Compound	Symmetry	System	Theory	Remark	Result	lab value
cubic MoO<sub>3</sub>	-	on the lattice of ReO3	r²SCAN	without LO-TO splitting	highest-frequency Γ mode without LO–TO splitting 549 cm⁻¹	unstrained MoO3 (Pnma): highest zone-centre phonon 996 cm⁻¹ (298 K, b_u Mo-O1 stretch, infrared spectroscopy)
tetragonal AlTaO<sub>4</sub>	P-4m2	-	r²SCAN	-	cell volume per atom 9.8 Å³ per atom	AlTaO4 (C2/m): volume 11.73 Å³/atom (diffraction)